Simulation summary

r2SCAN+rVV10 run on scandium rhodium nickel boride ScRhNi2B (P4/mmm, no. 123), neutral oxygen interstitial defect (O_i), 30-atom cell finished: density of states within about 0.4 eV of the Fermi level = 0.489 states/eV per atom
SOGGA run on cobalt zirconium niobium germanide Co4ZrNbGe4 (Cmmm, no. 65) finished: volume = 14 Å³ per atom
r2SCAN meta-GGA run on hcp Ca (P63/mmc) finished: density of states within about 0.2 eV of the Fermi level = 1.207 states/eV per atom, mean Fermi velocity = 4.025 10⁵ m/s
vdW-DF-cx run on calcium silicon nitride (Pna21, no. 33), carbon-on-nitrogen substitution (CN) (site 1 of 2), 1 in 16 (remark: doubtful: it includes the strain energy of another functional's geometry) finished: substitution energy = 4.3 eV
GGA-PBEsol run on zirconium iron aluminum silicide Zr3FeAl3Si2 (P-62m, no. 189), (10-10) surface, 17.1 Å film finished: calculated band gap = 0.0 eV
MACE-MPA-0 (machine-learned potential) run on Fe-Al compound FeAl5 (Pmma, no. 51) finished: energy of formation = -0.2 eV per atom
r2SCAN meta-GGA run on W-Rh compound WRh3 (I4/mmm, no. 139), (100) surface, 7.6 Å film finished: mean distance to the nearest neighbour = 2.561 Å, distance between the film's outermost nuclei = 5.764 Å, shortest distance between two atoms = 2.526 Å
r2SCAN meta-GGA run on Hf-Rh-Ga compound HfRh2Ga (P4/mmm, no. 123), neutral antisite hafnium on the rhodium sublattice (HfRh), 32-atom cell finished: mean outward shift of the defect site's first shell of neighbours = 0.054 Å, largest shift of a host atom = 0.088 Å
r2SCAN meta-GGA run on cobalt nickel indium antimonide CoNi2InSb (P-6m2, no. 187), (11-20) surface, 8.2 Å film finished: work function = 4.5 eV
GGA-PBEsol run on lanthanum(III) tungstate (C2/c, no. 15) finished: median energy of the optical transitions = 7.699 eV
v2-sregTM run on Co-Ni-Cu compound Co6Ni7Cu (P3m1, no. 156), silver-on-nickel substitution (AgNi) (site 6 of 7), 14.3% Ag (remark: doubtful) finished: net spin moment of the cell = 14.23 μB
r2SCAN meta-GGA run on copper hafnium sulfide Cu2HfS3 (C2/m, no. 12) finished: mean electron mass = 0.82 electron masses
r2SCAN+SOC run on platinum gallium silicide Pt4GaSi (P4/mmm, no. 123), neutral silicon vacancy (VSi), 24-atom cell, from the pure elements (remark: doubtful: it includes the strain energy of another functional's geometry) finished: defect formation energy = 3.6 eV
MACE-MPA-0 (machine-learned potential) run on Ag-Cu-In compound Ag4CuIn (P3m1, no. 156) finished: bulk modulus = 74 GPa
HSE06 hybrid DFT run on β′-Mg9Si5, gold-on-silicon substitution (AuSi) (site 3 of 3), 1 in 10 finished: substitution energy = -0.4 eV
r2SCAN meta-GGA run on Ca2Al2O5 (Ima2), Rh substituting for Al (4-fold site), 1 in 8 finished: net spin moment of the cell = 2 μB, largest spin moment on one atom = 1.122 μB
HISS+SOC run on Ta-W-Mo compound Ta2WMo6, (100) thin film, about 12 Å thick (on the ordered crystal's own axes), with Nb for the outermost Mo finished: work function = 3.5 eV
GGA-PBEsol run on (11-20)-oriented ordered LaP0.5As0.5 surface (R-3m, no. 166), 4.3 Å film finished: surface energy = 1.0 J/m²
HSE06 hybrid DFT run on ScInS3, Y substituting for Sc in a sheet, 1 in 4 (remark: doubtful) finished: electron affinity = 4.0 eV
HSE06 hybrid DFT run on CdHgS2 (Pna21) finished: lattice constant a = 7.241 Å, lattice constant b = 8.354 Å, lattice constant c = 6.808 Å, density = 6.083 g/cm³, mean distance to the nearest neighbour = 2.550 Å, shortest distance between two atoms = 2.546 Å
r2SCAN+rVV10 run on W3TaS5Te3 (Pm, no. 6) finished: density of states within about 0.4 eV of the Fermi level = 0.367 states/eV per atom
r2SCAN-L run on Ba4SrGaAl5 (P-6m2) finished: density of states within about 0.4 eV of the Fermi level = 0.655 states/eV per atom
GGA-PBEsol run on ordered In0.5Ga0.5P0.5As0.5 (P-4m2, no. 115), neutral antisite arsenic on the phosphorus sublattice (AsP) (next to 4 Ga), 32-atom cell, from the pure elements finished: defect formation energy = 0.1 eV
r2SCAN meta-GGA run on In5N4P (Cm, no. 8), oxygen-on-nitrogen substitution (ON) (site 4 of 4), 1 in 12 finished: lattice constant a = 6.331 Å, lattice constant b = 3.655 Å, lattice constant c = 15.25 Å, mean distance from the doped site to its 4 nearest neighbours = 2.264 Å, change in volume per atom = 0.756 %
SevenNet-l3i5 (machine-learned potential) run on LuTeH (P-6m2, no. 187) finished: volume = 18 Å³ per atom
HSE06 hybrid DFT run on CdIn2GeO6 (R3), neutral Cd vacancy, 40-atom cell, from the pure elements (remark: doubtful: it includes the strain energy of another functional's geometry) finished: defect formation energy = 5.8 eV
vdW-DF-cx+U run on alpha-molybdenum trioxide finished: calculated widest gap near the Fermi level = 2.283 eV, calculated gap between filled and empty levels = 2.283 eV [measured: band gap 3.2 eV (orthorhombic alpha-MoO3)]
OFR2 run on Mg-Sc-Au-Zn compound MgScAu4Zn2 (R-3m, no. 166), neutral antisite magnesium on the zinc sublattice (MgZn), 32-atom cell finished: density of states within about 0.4 eV of the Fermi level = 0.350 states/eV per atom
HSE06 hybrid DFT run on Sc-Pd-Al-Ga compound Sc3Pd2AlGa3 (P-6, no. 174) finished: calculated band gap = 0.0 eV
GGA-PBEsol run on plutonium ditelluride (P4/nmm, no. 129) finished: density of states within about 0.2 eV of the Fermi level = 2.417 states/eV per atom, spin polarisation near the Fermi level = 93.52 %, largest spin moment on one atom = 5.028 μB
HSE06 hybrid DFT run on ordered Cs0.5Rb0.5K2OCl (P4/m, no. 83) finished: calculated band gap = 1.7 eV
HSE12s run on Zr-Pt-Cu-Al compound Zr3PtCu2Al3 (P-62m, no. 189), (10-10) surface, 5.7 Å film (remark: doubtful: it includes the strain energy of another functional's geometry) finished: surface energy = 2.2 J/m²